Simulation summary

At the RS-DDH level, oxygen substituting for boron (O_B) (site 1 of 5) in MgB7 (C2/m, #12) (substituted fraction x = 1/56) (remark: doubtful) shows a computed maximum bandgap in the neighbourhood of the Fermi energy of 0.434 eV. In the lab, undoped MgB7 (Imma) shows a band gap of 1.9 eV (single crystal, UV-vis spectroscopy). At the HSE06 level, calcium substituting for zirconium (Ca_Zr) in BaZrO3 (I4/mcm, #140) (8.33% Ca-doped) shows a computed maximum bandgap in the neighbourhood of the Fermi energy of 4.622 eV, a computed occupied-unoccupied gap of 0.000 eV, a net spin magnetisation per cell of 2 μ_B and a maximum local spin moment of 0.161 μ_B. As measured, undoped BaZrO3 (cubic perovskite, Pm-3m) has a band gap of 5.3 eV. According to HSE06, Zr substituting for Cd in CdCN2 (R-3m) (1 in 8) has a computed maximum bandgap in the neighbourhood of the Fermi energy of 3.217 eV and a computed occupied-unoccupied gap of 0.000 eV. According to HSE06, a neutral vacant bromine site (Va_Br) (next to 1 I) in KIBr6 (P-1, #2) (24 atoms/cell) has a computed maximum bandgap in the neighbourhood of the Fermi energy of 1.722 eV, a computed occupied-unoccupied gap of 1.722 eV, a net spin magnetisation per cell of 1 μ_B and a maximum local spin moment of 0.473 μ_B. According to HSE06, CaSiF6 (Fm-3m, #225) has a computed maximum bandgap in the neighbourhood of the Fermi energy of 9.716 eV and a computed occupied-unoccupied gap of 9.716 eV. According to HSE06, a neutral vacant tellurium site (Va_Te) (site 2 of 4) in HgZn2SeTe2 (Pm, #6) (24 atoms/cell) has a computed maximum bandgap in the neighbourhood of the Fermi energy of 1.330 eV and a computed occupied-unoccupied gap of 1.330 eV. At the r²SCAN level, scandium substituting for barium (Sc_Ba) in cubic BaSnO3 (Pm-3m, #221) (14.3% Sc-doped) shows a computed maximum bandgap in the neighbourhood of the Fermi energy of 1.560 eV and a computed occupied-unoccupied gap of 0.000 eV. When undoped BaSnO3 (perovskite, Pm-3m) is measured, the band gap is 3.1 eV. According to rev-vdW-DF2, neutral hydrogen in an interstitial position (H_i) in monoclinic Ba2CoSi2O7 (24 atoms/cell) (remark: doubtful) has a computed maximum bandgap in the neighbourhood of the Fermi energy of 0.364 eV. According to PBEsol, palladium substituting for aluminum (Pd_Al) in rhombohedral LaAlO3 (substituted fraction x = 1/8) has a computed maximum bandgap in the neighbourhood of the Fermi energy of 1.764 eV and a computed occupied-unoccupied gap of 0.000 eV. When undoped LaAlO3 (perovskite, R-3c) is measured, the band gap is 5.6 eV. At the r²SCAN level, ruthenium substituting for germanium (Ru_Ge) in cubic In2Ge2O7 (substituted fraction x = 1/8) shows a computed maximum bandgap in the neighbourhood of the Fermi energy of 0.745 eV and a computed occupied-unoccupied gap of 0.745 eV. Experiment gives undoped In2Ge2O7 (C2/m) a band gap of 4.43 eV. At the LDA level, silicon substituting for phosphorus (Si_P) (site 2 of 3) in In5GaP6 (P1, #1) (substituted fraction x = 1/18) shows a computed maximum bandgap in the neighbourhood of the Fermi energy of 0.392 eV and a computed occupied-unoccupied gap of 0.000 eV. At the HSE06 level, neutral antisite sulfur on the lead sublattice (S_Pb) (next to 4 S and 2 Se) in ordered PbS0.75Se0.25 (Cmmm, #65) (32 atoms/cell) shows a computed maximum bandgap in the neighbourhood of the Fermi energy of 0.847 eV and a computed occupied-unoccupied gap of 0.847 eV.